Calculated properties

Calculations on Ruddlesden-Popper Zr2Ba3S7 (space group P4_2/mnm, no. 136) (on the r2SCAN+rVV10 structure) with G₀W₀@HSE06 yield a calculated minimum vertical gap between the valence and conduction bands of 2.11 eV. When Zr2Ba3S7 (P42/mnm) is measured, the band gap is 1.28 eV (single crystal, 295 K, photoluminescence peak).
With BLYP, we obtain for chalcopyrite AgInS2 (space group I-42d) a calculated minimum vertical gap between the valence and conduction bands of 0.21 eV. Experimentally, it has a band gap of 1.9 eV (chalcopyrite, 298 K, low-temperature form).
Calculations on delta-aluminium oxyhydroxide (space group Pmn2_1, no. 31) with BLYP yield a calculated minimum vertical gap between the valence and conduction bands of 5.54 eV.
With r2SCAN0, we obtain for rutile cobalt fluoride a calculated minimum vertical gap between the valence and conduction bands of 6.51 eV.
With DFT-HSE06, we obtain for BaNiF4 (barium nickel fluoride) (space group Cmc2_1, no. 36) a calculated minimum vertical gap between the valence and conduction bands of 6.23 eV.
Calculations on β-gallium(III) oxide with vdW-DF2 yield a calculated minimum vertical gap between the valence and conduction bands of 1.59 eV. In experiments on it, the smallest direct gap is 4.9 eV (β, ARPES).
Calculations on TiOBr (space group Pmmn) with r2SCANh yield a calculated minimum vertical gap between the valence and conduction bands of 1.65 eV. When it is measured, the band gap is 1.65 eV (bulk).
With PBE0, we obtain for orthorhombic lanthanum indate (space group Pnma, no. 62) a calculated minimum vertical gap between the valence and conduction bands of 5.06 eV.
With B3LYP, we obtain for orthorhombic calcium metagermanate perovskite a calculated minimum vertical gap between the valence and conduction bands of 3.95 eV.
With PBE0, we obtain for ZnDyCsTe3 (space group Cmcm, no. 63) (remark: 4f levels left out) a calculated minimum vertical gap between the valence and conduction bands of 2.80 eV. When it is measured, the band gap is 2.12 eV (approximate value).
Calculations on rock salt strontium sulphide (space group Fm-3m, no. 225) (on the r2SCAN+rVV10 structure) with G₀W₀@r2SCAN yield a calculated minimum vertical gap between the valence and conduction bands of 4.97 eV. As measured, SrS (Fm-3m) has a smallest direct gap of 4.83 eV (NaCl type, single crystal, 2 K, direct gap at X point).
With B3LYP, we obtain for wurtzite silver(I) iodide a calculated minimum vertical gap between the valence and conduction bands of 2.77 eV. As measured, it has a band gap of 2.8 eV (wurtzite, 300 K).
With DFT-HSE06, we obtain for Pb2RbBr5 (space group I4/mcm, no. 140) (on the r2SCAN+rVV10 structure) a calculated minimum vertical gap between the valence and conduction bands of 3.96 eV. When it is measured, the optical gap is 3.47 eV (polarized optical absorption edge).
With TASK, we obtain for monoclinic thallium gallium diselenide (on the r2SCAN+rVV10 structure) a calculated minimum vertical gap between the valence and conduction bands of 2.49 eV.
Calculations on InF3 (space group R-3c) (on the r2SCAN structure) with G₀W₀@r2SCAN yield a calculated minimum vertical gap between the valence and conduction bands of 8.59 eV. As measured, InF3 (R-3c) has a band gap of 8.2 eV.
With r2SCAN-L, we obtain for vysotskite (palladium(II) sulfide) a calculated minimum vertical gap between the valence and conduction bands of 0.18 eV. Experimentally, it has a band gap of 1.6 eV (approximate, n-type).